Calculated properties

1. FeCoPd<sub>2</sub>Ni<sub>5</sub> [Cm]: EAM (force field) mean atomic volume 12.0 A^3/atom
2. ZrNiB<sub>4</sub> [Cmmm]: HSE12s+SOC average DOS within approximately ±0.4 eV of the Fermi level 0.197 states/eV per atom
3. MgMnP(100) surface [P4/nmm], 7.4 Å slab: HSE06 computed band-gap energy 0.00 eV
4. Ni5Si [Cmmm], (010) surface, 15.3 Å film: r²SCAN (remark: doubtful) WF 4.85 eV
5. TlCdBr<sub>3</sub>(001) surface [Pnma], 15.2 Å slab: WC conduction band minimum below the vacuum level 3.40 eV
6. BaCaCdAsBi(100) surface [Cmc2<sub>1</sub>], 9.1 Å slab: r²SCAN ionization potential (IP) 3.76 eV
7. In5Al2As7 [P1], Fe substituting for Al (site 2 of 2), 1 in 4: PBEsol (remark: doubtful: the moment doesn't fit the electron count, so bands are partly filled on this k-mesh) computed gap between the highest occupied and lowest unoccupied levels 0.000 eV
8. La<sub>4</sub>P<sub>3</sub>F [Cmmm], selenium-on-phosphorus substitution (Se<sub>P</sub>) (site 2 of 2), 1 out of 12: optB88-vdW (remark: doubtful: the cells may differ in a second way, such as a distortion that only some of them made, so their differences needn't come from the stated change) average DOS within approximately ±0.4 eV of the Fermi level 0.423 states/eV per atom
9. Sr<sub>2</sub>AuBi [P4/mmm], neutral gold self-interstitial (Au<sub>i</sub>), 32-atom simulation cell, with respect to the elemental phases: rev-vdW-DF2 (remark: doubtful: it includes the strain energy of another functional's geometry) formation enthalpy -0.26 eV
10. Zr2Co3Si4 [P21/c], Nb substituting for Zr, 1 in 8: PBEsol substitution energy 0.69 eV
11. K<sub>2</sub>NaNbSe<sub>4</sub>(100) surface [I-42m], 12.0 Å slab: r²SCAN ionization potential (IP) 5.86 eV
12. rhombohedral perovskite lanthanum aluminium oxide, vanadium-on-lanthanum substitution, 1 out of 8: HSE06 computed gap between the highest occupied and lowest unoccupied levels 4.231 eV, total magnetic moment per cell 2 μ_B, largest atomic spin magnetic moment 1.652 μ_B
13. BaLa<sub>3</sub>(110) surface [P4/mmm], 10.5 Å slab: r²SCAN average DOS within approximately ±0.2 eV of the Fermi level 1.694 states/eV per atom
14. wurtzite gallium monophosphide [P6<sub>3</sub>mc], selenium-on-gallium substitution (Se<sub>Ga</sub>), 1 out of 24: HSE06 total magnetic moment per cell 1 μ_B, largest atomic spin magnetic moment 0.219 μ_B
15. monoclinic indium orthotantalate(001) surface, 5.2 Å slab: LDA conduction band minimum below the vacuum level 4.55 eV
16. In<sub>2</sub>SeS [Pmn2<sub>1</sub>], nanosheet, 1 monolayer: rVV10 cleaving energy 0.32 J m⁻²
17. Ca<sub>2</sub>HfO<sub>4</sub>(100) surface [Pbam], 14.2 Å slab: r²SCAN conduction band minimum below the vacuum level 2.99 eV
18. double perovskite strontium aluminum tantalate [Fm-3m], palladium-on-tantalum substitution (Pd<sub>Ta</sub>), 1 out of 4: r²SCAN (remark: doubtful) substitution energy 11.40 eV
19. TiPdNi2Ge2 [P4mm], As substituting for Ge (next to 4 Ni, 4 Pd and 1 Ti), 1 in 8: r²SCAN average DOS within approximately ±0.4 eV of the Fermi level 0.643 states/eV per atom, spin polarization near E<sub>F</sub> -16.83 %, total magnetic moment per cell 6.361 μ_B, largest atomic spin magnetic moment 0.766 μ_B
20. MgScPd4Ga2 [R-3m], neutral Sc-on-Pd antisite (next to 4 Ga, 3 Mg and 1 Sc), 32-atom cell: HSE06 average DOS within approximately ±0.4 eV of the Fermi level 0.379 states/eV per atom
21. In<sub>4</sub>PAsSb<sub>2</sub>(11-20) surface [P3m1], 6.6 Å slab: HSE06 conduction band minimum below the vacuum level 4.00 eV
22. Tl2O2ClBr [Pmm2], sheet, 2 layers: LAK (remark: doubtful) conduction band minimum below the vacuum level 6.67 eV
23. Ta<sub>3</sub>Mo(010) surface [P2<sub>1</sub>/m], 6.9 Å slab: r2SCAN+D3(BJ)+SOC WF 4.80 eV
24. YPdAuIn [F-43m], neutral gold-on-palladium antisite defect (Au<sub>Pd</sub>), 32-atom supercell: r²SCAN average DOS within approximately ±0.4 eV of the Fermi level 0.462 states/eV per atom
25. Co<sub>8</sub>Au(001) surface [I4/mmm], 3.5 Å slab: HSE06 (remark: doubtful: the run may have ended in a false, metastable or unconverged electronic or spin state) WF 4.13 eV
26. BaYCuTe<sub>3</sub> [Cmcm], antimony-on-tellurium substitution (Sb<sub>Te</sub>) (6-fold site), 1 out of 18: PET-OMAD-S+D3(BJ) (machine-learned potential) substitution energy 1.49 eV
27. PtIn5 [P21/m]: r²SCAN mean atomic volume 23.5 A^3/atom
28. GdCuO<sub>2</sub> [P6<sub>3</sub>/mmc], cerium-on-gadolinium substitution (Ce<sub>Gd</sub>), 1 out of 8: PBEsol+SOC (remark: doubtful) total magnetic moment per cell 49.33 μ_B, largest atomic spin magnetic moment 6.709 μ_B, maximum magnitude of the site-projected orbital moment 0.405 μ_B
29. Y3Au4Ga2 [C2/m]: PET-MAD-S 1.6 (machine-learned potential) formation energy per atom -0.89 eV per atom
30. La<sub>2</sub>NiSn<sub>4</sub>(110) surface [Amm2], 6.4 Å slab: r²SCAN surface energy σ 0.85 J m⁻²
31. VOCl [Pmmn]: LDA average DOS within approximately ±0.2 eV of the Fermi level 0.991 states/eV per atom, spin polarization near E<sub>F</sub> 100 %, largest atomic spin magnetic moment 1.494 μ_B; vs measured: ordered moment 1.3 μB (for V, 2 K, neutron powder diffraction)
32. NiAs-type niobium(II) sulfide(10-10) surface [P6<sub>3</sub>/mmc], 16.9 Å slab: r2SCAN+D3(BJ)-ATM surface energy σ 1.12 J m⁻²